Within rev-vdW-DF2, trigonal ScGe2SbTe5 in #156 (-0.75% biaxial strain in the (0001) plane) is found to have a unit cell dimension a of 4.183 Å, a length of lattice vector c of 17.16 Å, a D_calc of 6.067 g/cm^3, a mean NN distance of 2.924 Å, a d_min(Ge–first shell) of 2.898 Å and a maximum distance from Ge to its first-shell neighbors of 3.088 Å.
Within DFT (r2SCAN), monoclinic Sc2Al3B3N8 in #6 (at 8 GPa) is found to have a unit cell dimension a of 5.398 Å, a lattice parameter b of 2.959 Å, a length of lattice vector c of 9.183 Å, a D_calc of 3.571 g/cm^3, a mean NN distance of 1.704 Å and a d_min(Sc–first shell) of 1.985 Å.
Within DFT (PBE), orthorhombic HfSiO4 in #65 is found to have a unit cell dimension a of 6.371 Å, a lattice parameter b of 6.563 Å, a length of lattice vector c of 2.971 Å, a D_calc of 7.232 g/cm^3 and a mean NN distance of 1.862 Å. Experimentally, HfSiO4 (hafnon (zircon type), I41/amd) has a density of 6.97 g/cm³.
Within DFT (PBE), WTi3CN3 in P3m1 (+0.5% uniaxial strain along [11-20]) is found to have a unit cell dimension a of 2.932 Å, a length of lattice vector c of 10.96 Å, a D_calc of 7.741 g/cm^3, a mean NN distance of 2.135 Å, a d_min(C–first shell) of 2.107 Å and a maximum distance from C to its first-shell neighbors of 2.189 Å.
Within DFT (PBE), a sheet of GeSb2Te4 is found to have a unit cell dimension a of 4.268 Å, a mean NN distance of 2.989 Å and a distance between the outermost atomic planes of 11.16 Å.
monoclinic TiVSiGe in #6 (+0.8% biaxial strain in the (010) plane) was studied in DFT (PBEsol), where its unit cell dimension a equals 2.823 Å, its lattice parameter b equals 3.635 Å, its length of lattice vector c equals 5.692 Å, its D_calc equals 5.821 g/cm^3, its mean NN distance equals 2.506 Å and its d_min(Ge–first shell) equals 2.542 Å.
Within DFT (PBEsol), 2H-CuAlO2 in #194 (-1.2% biaxial strain in the (0001) plane) is found to have a unit cell dimension a of 2.816 Å, a length of lattice vector c of 11.33 Å, a D_calc of 5.229 g/cm^3, a mean NN distance of 1.867 Å, a d_min(Cu–first shell) of 1.857 Å and a maximum distance from Cu to its first-shell neighbors of 1.857 Å. Measurements on unstrained CuAlO2 (P63/mmc) find a = 2.858, c = 11.293 Å (diffraction). Measurements on unstrained CuAlO2 (rhombohedral, R-3m) find a density of 5.104 g/cm³ (X-ray).
rhombohedral GeGa2Te4 in #160 (-0.8% biaxial strain in the (0001) plane) was studied in rev-vdW-DF2, where its unit cell dimension a equals 4.042 Å, its length of lattice vector c equals 39.90 Å, its D_calc equals 6.377 g/cm^3, its mean NN distance equals 2.791 Å, its d_min(Ga–first shell) equals 2.729 Å and its maximum distance from Ga to its first-shell neighbors equals 3.039 Å.